{"formula": "monoclinic ordered Mg0.75Zn0.25O", "sg": "C2/m, monoclinic", "case": "P = 4.5 GPa", "xc": "PET-OMat-S (machine-learned potential)", "volume per atom [Å3/atom]": 9.5}
{"formula": "orthorhombic Ag2S", "sg": "P212121, orthorhombic", "xc": "SOGGA", "volume per atom [Å3/atom]": 17.1, "experiment": "Ag2S (P21/c): volume 17.97 Å³/atom (diffraction)"}
{"formula": "L12 TaRh3", "case": "uniaxial strain ε = -3.6% along [110]", "xc": "DFT (LDA)", "volume per atom [Å3/atom]": 13.7, "experiment": "unstrained TaRh3 (Pm-3m): volume 14.38 Å³/atom (diffraction)"}
{"formula": "cubic AuAl", "sg": "Pm-3m, cubic", "xc": "MS1", "volume per atom [Å3/atom]": 15.8}
{"formula": "ZrGeO4", "sg": "Cmmm", "case": "+3% biaxial strain in the (001) plane", "xc": "WC", "volume per atom [Å3/atom]": 11.6, "experiment": "unstrained ZrGeO4 (I41/a): volume 10.41 Å³/atom (diffraction)"}
{"formula": "cubic Mo6AlGe", "sg": "Pm-3, cubic", "xc": "mBEEF", "volume per atom [Å3/atom]": 14.8}
{"formula": "B2 NiAl", "sg": "Pm-3m", "xc": "EAM (force field)", "volume per atom [Å3/atom]": 11.4, "experiment": "volume 11.96 Å³/atom (diffraction)"}
{"formula": "rhombohedral SrAg2PbCl6", "sg": "R-3, rhombohedral", "case": "P = 4.5 GPa", "xc": "SCAN+rVV10", "volume per atom [Å3/atom]": 24.4}
{"formula": "CaGa3Al", "sg": "I4mm", "xc": "WC", "volume per atom [Å3/atom]": 20.2}
{"formula": "LiNbRhIn", "sg": "F-43m", "xc": "MS-B86bl", "volume per atom [Å3/atom]": 15.7}
{"formula": "tetragonal TiPtCu", "sg": "P4/nmm, tetragonal", "xc": "MACE-MPA-0 (machine-learned potential)", "volume per atom [Å3/atom]": 15.0}
{"formula": "monoclinic TeSe2", "sg": "C2, monoclinic", "case": "P = 2 GPa", "xc": "PET-OMat-S+D3(BJ) (machine-learned potential)", "volume per atom [Å3/atom]": 25.2}
{"formula": "GeSi5", "sg": "I-4m2", "case": "-1.6% uniaxial strain along [001]", "xc": "Tersoff (force field)", "volume per atom [Å3/atom]": 20.3}
{"formula": "trigonal SrMgAg2Si2", "sg": "P-3m1, trigonal", "xc": "HSEsol", "volume per atom [Å3/atom]": 20.2}
{"formula": "Zr3Mo", "sg": "P4/nmm", "xc": "DFT-PBEsol", "volume per atom [Å3/atom]": 20.1}
{"formula": "CaIn2TiO6", "sg": "R3", "xc": "LDA+U", "volume per atom [Å3/atom]": 12.2}
{"formula": "tetragonal RbAgMgCl4", "sg": "I4mm, tetragonal", "xc": "DFT-PBEsol", "volume per atom [Å3/atom]": 26.3}
{"formula": "monoclinic CaMg3H4N4", "sg": "P2, monoclinic", "xc": "DFT-HSE06", "volume per atom [Å3/atom]": 10.5}
{"formula": "Rb2LaBiTe2S2", "sg": "P2/m", "xc": "DFT-r2SCAN", "volume per atom [Å3/atom]": 35.7}
{"formula": "tetragonal Hf4RhAu", "sg": "P4/mmm, tetragonal", "xc": "DFT (LDA)", "volume per atom [Å3/atom]": 18.5}
{"formula": "tetragonal Pd5SnSe2", "sg": "I4/mmm, tetragonal", "xc": "rVV10", "volume per atom [Å3/atom]": 19.0}
{"formula": "CsRbLi2Br2Cl2", "sg": "Amm2", "xc": "PET-OMat-S (machine-learned potential)", "volume per atom [Å3/atom]": 32.0}
{"formula": "HfTiCu4Al2", "sg": "P-6m2", "xc": "r2SCAN+SOC", "volume per atom [Å3/atom]": 14.4}
{"formula": "trigonal LaScNi2Sn2", "sg": "P-3m1, trigonal", "case": "P = 3 GPa", "xc": "OFR2", "volume per atom [Å3/atom]": 19.9}